Computed values

MgSiO₃ ilmenite, uniaxial [0001] strain of +2% by rigid-ion Morse (force field) -> volume 9.4 Å³ per atom [experimental value: unstrained MgSiO3 (R-3): volume = 8.75 Å³/atom (diffraction)]